At the PET-OMat-S (machine-learned potential) level, TiCuZnGa in Pmmm, #47 (remark: without LO-TO splitting) shows a top zone-centre optical mode of 281 cm⁻¹. According to GAM, RbScGeCl6 in P312 has a ΔEf of -1.64 eV per atom. At the r2SCAN meta-GGA level, K2TeO3 in P321 shows a frequency of the lowest Γ-point optical mode (negative values denote imaginary frequencies) of 69.07 cm⁻¹, an orientationally averaged electronic relative permittivity εr,∞ of 2.705, a long-wavelength index of refraction (isotropic average) of 1.645 and an optical birefringence (extraordinary minus ordinary) of -0.056. At the GGA-PBEsol level, Ga2Te5 in I4/m (-1.2% uniaxial strain along [001]) (remark: doubtful) shows an orientationally averaged electronic relative permittivity εr,∞ of 17.27 and a long-wavelength index of refraction (isotropic average) of 4.155. According to evGW0@PBEsol, In2Ga4PAs5 in Pmm2, #25 (-3.6% uniaxial strain along [001], other dimensions held) has a calculated energy band gap of 1.19 eV. At the r2SCAN meta-GGA level, FeCuN in P4/nmm, #129 (remark: doubtful) shows a cell volume per atom of 10.3 Å³/atom. According to MN15-L, BaSr2CdTe4 in Cmmm, #65 has a hole eff. mass (directional harmonic avg.) of 0.423 m₀. According to AM05, CaCuAl in P-62m, #189 has a mean density of states in a window of roughly ±0.2 eV centred on EF of 0.528 states/eV per atom. At the r2SCAN meta-GGA level, GaAl3N2Bi2 in Cmm2, #35 (on the lattice of GaAl3N2Sb2) (remark: without LO-TO splitting) shows a top zone-centre optical mode of 794 cm⁻¹. According to DFT-LDA, TiNiSi2 in P4/nmm, #129 (remark: doubtful: it includes the strain energy of another functional's geometry) has a ΔEf of -0.68 eV per atom. According to PET-MAD-S 1.6 (machine-learned potential), fluorite CdF2 in Fm-3m (-1.5% uniaxial strain along [111]) has a cell volume per atom of 13.0 Å³/atom. Experimentally, unstrained CdF2 (Fm-3m) has a volume of 13.03 Å³/atom (diffraction). According to GAM, In2Al2PSb3 in R3m, #160 has a cell volume per atom of 31.5 Å³/atom. At the r2SCAN meta-GGA level, Ni2PdSn in P4/mmm, #123 shows a K0 of 179 GPa. According to GGA-PBEsol, HgZnSe2 in P-4m2, #115 has a Voigt–Reuss–Hill shear modulus of 19.94 GPa, a Hill Young's modulus EH of 53.64 GPa, an elastic constant C11 of 88.77 GPa, an elastic constant C12 of 33.06 GPa, an elastic constant C13 of 50.14 GPa and an elastic constant C33 of 75.67 GPa. At the r2SCAN meta-GGA level, In2PAs in R-3m shows a cell volume per atom of 27.4 Å³/atom. At the GGA-PBEsol level, AgCu2GaS4 in I-42m, #121 shows a frequency of the lowest Γ-point optical mode (negative values denote imaginary frequencies) of 65.96 cm⁻¹, a basal-plane resistivity due to electron-phonon scattering at 300 K of 40.40 micro-ohm cm, a phonon-limited resistivity along the c axis at 300 K of 43.26 micro-ohm cm, a λ of 0.412 and a mean free path le of conduction electrons at 300 K of 4.718 nm. According to PET-OMat-S (machine-learned potential), YScSeS in Cm has a Voigt–Reuss–Hill shear modulus of 49.05 GPa, a Hill Young's modulus EH of 123.1 GPa, a frequency of the highest optical mode at Γ in the computed cell of 333.2 cm⁻¹, a mixing enthalpy with respect to R3m Sc2SeS and R3m Y2SeS of 16.54 meV per atom, a VRH Poisson's ratio of 0.255 and a vL (polycrystal) of 5.557 km/s. At the GGA-PBEsol level, SrAgGa2Sn in Imm2, #44 shows a theoretical density of 6.599 g/cm³, a mean NN distance of 2.778 Å, a cell parameter a of 4.300 Å, a cell parameter along the b axis of 4.629 Å, a c-axis length of 11.47 Å and a mean bond length between the Ag site and its 5 nearest neighbours of 2.695 Å. At the GGA-PBEsol level, FeCo3Ga4 in P4/mmm, #123 shows a cell volume per atom of 11.5 Å³/atom. According to HISS+SOC, hexagonal MoTe2 (+1.2% shear strain between [11-20] and [0001]) has a calculated smallest direct gap of 1.247 eV. When unstrained MoTe2 (P63/mmc) is measured, the smallest direct gap is 1.06 eV (spectroscopic ellipsometry). At the GGA-PBEsol level, KY2BiO6 in R3, #146 (at 8 GPa) shows a static relative permittivity of 11.2. At the WC level, Zr6NiGa2 in P-62m, #189 (at 6 GPa) shows a cell volume per atom of 18.5 Å³/atom. According to r2SCAN meta-GGA, Ba2WO5 in Pnma, #62 (+2.4% uniaxial strain along [100]) has a cell parameter a of 7.600 Å, a cell parameter along the b axis of 5.722 Å, a c-axis length of 11.44 Å, a theoretical density of 7.192 g/cm³, a mean NN distance of 2.095 Å and a shortest center-to-vertex distance in the W coordination polyhedron of 1.832 Å. As measured, Ba2WO5 (Pnma) has a = 7.383, b = 5.714, c = 11.47 Å (single crystal, single-crystal X-ray diffraction, on the paper's own axes). According to r2SCAN+D3(BJ), Rb2GaScO4 in P2/m, #10 (on the lattice of K2GaScO4) has a frequency of the lowest Γ-point optical mode (negative values denote imaginary frequencies) of 109.5 cm⁻¹, an orientationally averaged electronic relative permittivity εr,∞ of 3.813 and a long-wavelength index of refraction (isotropic average) of 1.953. According to HSE06 hybrid DFT, Ta2NbMn3Co3Ga3 in Imm2, #44 has a ΔEf of 0.11 eV per atom. At the r2SCAN meta-GGA level, YAgSSe in P21 shows a cell parameter a of 4.184 Å, a cell parameter along the b axis of 6.665 Å, a c-axis length of 6.666 Å, a theoretical density of 5.500 g/cm³, a mean NN distance of 2.668 Å and a lattice angle β of the conventional cell of 91.06 °. According to rMGGAC, YGaF6 in Fm-3m, #225 has a me* of 0.62 m₀. At the PET-OMat-S (machine-learned potential) level, Fe5S4 in I4/m, #87 (remark: doubtful: it relaxed to a cell whose proportions differ from the given one's by over 8%) shows a ΔEf of -0.31 eV per atom. According to r2SCAN meta-GGA, SrNi2Si in R-3m, #166 has an in-plane ρλ product of 7.247 10⁻¹⁶ Ω m² and a c-axis resistivity–mean free path product of 96.69 10⁻¹⁶ Ω m². According to PET-OMat-S (machine-learned potential), KZnAs in P63/mmc, #194 has a ΔEf of -0.47 eV per atom. According to HSE06 hybrid DFT, Rb2SrMgSb2 in P-4m2, #115 has a calculated smallest direct gap of 1.656 eV. According to DFT-LDA, ScAlSb2S6 in R3m has a hole eff. mass (directional harmonic avg.) of 0.436 m₀.